Calculated properties

Crystal, Space group, Case, Theory, Result, measured
antifluorite Na2Se, Fm-3m, -, MS2, mean atomic volume 26 Å^3/atom, volume 26.31 Å³/atom (diffraction)
cubic BaTiO3, -, -, GGA-PBE, shear modulus of a randomly oriented polycrystal 106 GPa; orientation-averaged Young's modulus 262 GPa; isotropic Poisson's ratio 0.232; elastic modulus C11 282 GPa; elastic modulus C12 103 GPa; elastic modulus C13 103 GPa, "Young's modulus 120 GPa (cubic, ceramic, above Tc), C11 214 GPa (cubic), C12 140 GPa (cubic); BaTiO3 (P4mm): Poisson's ratio 0.325 (298 K); BaTiO3 (tetragonal, P4mm): shear modulus 67 GPa (polycrystal, 293 K)"
monoclinic Ba3Ta2Se9, #14, -, PBE0, mean atomic volume 29 Å^3/atom, "volume 28.37 Å³/atom (273 K, diffraction)"
monoclinic ICl, #14, -, "PET-OMat (a learned potential that was trained on PBE), at its own relaxed structure and not DFT's", mean atomic volume 47 Å^3/atom, volume 35.72 Å³/atom (diffraction)
brunogeierite (Fe2GeO4), -, structure optimized with r2SCAN+U, r²SCAN0, theoretical bandgap energy 3.2 eV, "optical gap 2.3 eV (spinel, single crystal, approximate, optical absorption edge)"
spinel ZnCr2O4, -, -, AM05, μ_spin(Cr) 2.29 μ_B, -
Ba6SbB3S12, P21/c, -, GGA-PBEsol, ΔE_f -1.4 eV per atom, -
pyrite-type NiSe2, Pa-3, -, r²SCAN+D4, ΔE_f -0.3 eV per atom, "formation enthalpy -115.5 kJ/mol (298.15 K, direct reaction calorimetry)"